Crystal	Space group	Case	Functional	Remark	Result	measured
MoSi2-type Ti₂Zn	-	-	DFT-r2SCAN	-	lowest zone-center optical phonon frequency (negative if imaginary) 195.3 cm-1	-
cubic Zn₄Te₃Se	P4̄3m	-	r2SCAN+D3(BJ)-ATM	-	hole eff. mass (directional harmonic avg.) 0.236 m₀; mixing enthalpy with respect to F4̄3m ZnTe and F4̄3m ZnSe 17.85 meV per atom	-
monoclinic Ba₂ReH₇	Cm	-1.6% (001) biaxial strain	DFT-PBEsol	-	computed band-gap energy 1.26 eV	-
CdI2-type HfS₂	-	+1.5% (0001) biaxial strain	DFT (LDA)	-	V/N 21.0 Å³ per atom	-
rhombohedral Hf₅Ga₂C₃	R3̄m	at 4 gigapascals	DFT-HSE06	-	computed band-gap energy 0.00 eV	-
trigonal Ga₃AlP₄	P3m1	-	r2SCAN+D3(BJ)	-	V/N 20.3 Å³ per atom	-
LaPdNiP2	I-4m2	-	DFT-HSE06	-	lowest zone-center optical phonon frequency (negative if imaginary) 95.61 cm-1	-
tetragonal Ti₅MoCo₄	P4/mmm	+0.75% (110) biaxial strain	DFT (LDA)	-	electronic DOS in a window of about ±0.2 eV centered on the Fermi energy 1.059 states/eV per atom	-
ZnCd4S2Te3	R3m	-	DFT-HSE06	-	computed band-gap energy 0.94 eV	-
Nowotny–Juza LiCdAs	-	-	DFT-PBEsol	-	E_form -0.47 eV atom⁻¹	-
rhombohedral ScGaCO	R3̄m	-	DFT (LDA)	-	electron band mass 0.72 m₀	-
B2 ScPt	Pm-3m	-	optB88-vdW	-	B_0 143 GPa	-
orthorhombic BaSrAg₄Ge₂Si₂	Amm2	+3% (001) biaxial strain	DFT-HSE06	-	electronic DOS in a window of about ±0.2 eV centered on the Fermi energy 0.305 states/eV per atom; avg. in-plane stress (+ = tension) 2.792 GPa	-
tetragonal Sr₂PdAgN	P4/mmm	-	DFT-HSE06	-	computed band-gap energy 0.00 eV	-
orthorhombic Tl₃VO₄	Imm2	ε_[100] = -0.75%, uniaxial	DFT-r2SCAN	-	low-frequency dielectric constant 20.6	-
cubic YOH	F-43m	-	SG4	-	low-frequency dielectric constant 15.4	-
tetragonal SrMgZrPt₂	I4̄m2	-	vdW-DF2	-	electronic DOS in a window of about ±0.2 eV centered on the Fermi energy 0.741 states/eV per atom; Hill shear modulus 22.38 GPa; E_Hill 60.33 GPa; elastic stiffness constant C11 91.99 GPa; elastic stiffness constant C12 53.73 GPa; elastic stiffness constant C13 51.72 GPa	-
tetragonal VFe₂Cu	I4̄m2	lattice parameters set to VCuPd₂ values	DFT-PBEsol	doubtful; without LO-TO splitting	highest phonon wavenumber at q = 0 (without LO–TO splitting) 213 cm-1	-
orthorhombic Ni₂Fe₃	Immm	-	DFT-r2SCAN	doubtful: it relaxed to a cell whose proportions differ from the given one's by over 8%; without LO-TO splitting	highest phonon wavenumber at q = 0 (without LO–TO splitting) 282 cm-1	-
scheelite LaNbO₄	-	-	MACE-MPA-0 (machine-learned potential)	-	E_form -3.28 eV atom⁻¹	-
Ba2IrO4	I4/mmm	+1% biaxial strain in the (110) plane, other dimensions held	HSE12+SOC	-	electronic DOS in a window of about ±0.2 eV centered on the Fermi energy 0.167 states/eV per atom; E(ε) − E(0) 2.604 meV per atom; avg. in-plane stress (+ = tension) 2.651 GPa	-
tetragonal Zr₂Ag₃	P4/nmm	+2% biaxial strain in (100), no Poisson relaxation	DFT-HSE06	-	electronic DOS in a window of about ±0.2 eV centered on the Fermi energy 0.508 states/eV per atom; E(ε) − E(0) 10.99 meV per atom; avg. in-plane stress (+ = tension) 4.320 GPa	-
orthorhombic AgCu₂Al	Pmm2	-	PET-OMat-S (machine-learned potential)	-	V/N 14.0 Å³ per atom	-
anti-ThCr2Si2-type La₂BiO₂	-	+0.8% (001) biaxial strain	DFT-r2SCAN	-	length of lattice vector a 4.111 angstrom; unit-cell edge length c 14.16 angstrom; crystal density 7.202 g/cm3; mean nearest-neighbour (NN) spacing 2.650 angstrom; shortest La–neighbor distance in the first coordination shell 2.380 angstrom; first-shell La bond distance (max.) 2.380 angstrom	unstrained La2BiO2 (I4/mmm): a = 4.084 Å (powder)